[DFT (PBE)] ordered PbS0.5Se0.5 [R-3m], +3% biaxial strain in the (11-20) plane: strain energy = 13.79 meV per atom, mean biaxial stress (tension positive) = 2.498 GPa
[PET-OMat-S (machine-learned potential)] high-temperature clinoenstatite (MgSiO3) [C2/c], -0.5% biaxial strain in the (010) plane: strain energy = 0.372 meV per atom, mean biaxial stress (tension positive) = -1.160 GPa
[PET-OMat-S+D3(BJ) (machine-learned potential)] zinc-blende ZnS [F-43m], +2.4% biaxial strain in the (001) plane, other dimensions held: strain energy = 11.03 meV per atom, mean biaxial stress (tension positive) = 3.602 GPa
[DFT-LDA] RuAl [P-6m2], on the lattice of CoAl: theoretical energy band gap = 0.00 eV [experiment: unstrained RuAl (Pm-3m): band gap 0 eV (metallic, no gap)]
[DFT (PBE)] cubic NbC, -0.8% biaxial strain in the (001) plane (remark: without LO-TO splitting): top zone-centre optical mode = 543 cm^-1 [experiment: unstrained NbC (Fm-3m): zone-centre TO phonon 17 THz (zone-centre optical mode, TO and LO not distinguished)]
[MACE-MPA-0 (machine-learned potential)] GeTa2C2Sn [P3m1]: ΔE_f = 0.27 eV per atom
[PET-OMat-S (machine-learned potential)] WMoN2 [P3m1], -1.6% biaxial strain in the (0001) plane: mean atomic volume = 10.0 Å^3/atom
[DFT (PBEsol)] RuCoAl2 [Fm-3m] (remark: doubtful): near-Fermi-level density of states (DOS, window half-width ≈ 0.2 eV) = 0.524 states/eV per atom
[MS2] hcp Pd [P6_3/mmc]: mean atomic volume = 14.7 Å^3/atom [experiment: Pd (Fm-3m): volume 14.71 Å³/atom (diffraction)]
[r²SCAN+D3(BJ)-ATM] TaNbN2 [P-6m2]: theoretical energy band gap = 0.00 eV
[HSE06@PBE] CsKSnCl6 [F-43m], -2.4% uniaxial strain along [001]: theoretical minimum direct energy gap = 3.808 eV
[SevenNet-l3i5 (machine-learned potential)] InAlS3 [P6_3/mmc], -0.5% uniaxial strain along [11-20]: mean atomic volume = 21.2 Å^3/atom